* NaTa13Bi2 [P4/mmm, tetragonal]: r2SCAN+rVV10 area-weighted mean surface energy from the Wulff construction 0.93 J m⁻², surface area fraction of the dominant form on the equilibrium crystal shape 70 %, Wulff shape flatness 4.36, elongation of the Wulff shape 1, sphericity (Wulff construction) 0.64, formation energy of a 5 nm nanoparticle 0.199 eV per atom
* La4Si4O13 (100) [P21, monoclinic]: DFT-r2SCAN ionization energy 4.20 eV
* BaAl2Se4 [Cccm, orthorhombic]: r2SCAN+rVV10 atomic volume 28.6 Å3/atom
* Nb3Cu2Tl2 [P4/nmm, tetragonal]: DFT-r2SCAN ΔH_f 0.13 eV per atom
* Ca14Ac7P6NI28 [P1, triclinic]: DFT-r2SCAN atomic volume 39.4 Å3/atom
* PbZn6Pd7F42 [R-3]: DFT-PBEsol D_calc 4.99 g/cm^3, E_compound − E_competing phases 12 meV per atom
* CsAlO2 (cesium aluminate) [Fd-3m, cubic]: r2SCAN+rVV10 atomic volume 16.6 Å3/atom [experiment: volume 16.60 Å³/atom (diffraction)]
* Ag15Hg2Al15O32 [C2/m, monoclinic]: DFT-r2SCAN magnetic moment per atom 0.00 μB per atom
* LiYS2 [C2/m, monoclinic]: r2SCAN+rVV10 bulk elastic modulus 58 GPa
* MgHgSn2As4 [I-4, tetragonal]: r2SCAN+rVV10 shear modulus G 25 GPa, modulus of elasticity 64 GPa
* CsLa2Ir2Si7 [Cmcm, orthorhombic]: DFT-r2SCAN D_calc 6.53 g/cm^3, cohesive energy of the solid 5.33 eV per atom, N(E_F) 0.33 per eV per atom
* half-Heusler ZrNiGe (110), ISPIN = 1: r2SCAN+rVV10 surface energy 2.51 J m⁻²
* FeSb8(BF4)7F36 (001) [Pm, monoclinic]: r2SCAN+rVV10 (remark: perhaps lowered by a distortion) surface energy 0.14 J m⁻²
* inverse perovskite La3InN (110): DFT-PBEsol electron work function 2.25 eV
* LiScTe2 [P3m1, trigonal]: DFT-r2SCAN shear modulus G 11 GPa, modulus of elasticity 30 GPa
* Ba3Pb2O7 [P42/mnm, tetragonal]: DFT-HSE06 calculated lowest direct bandgap 1.42 eV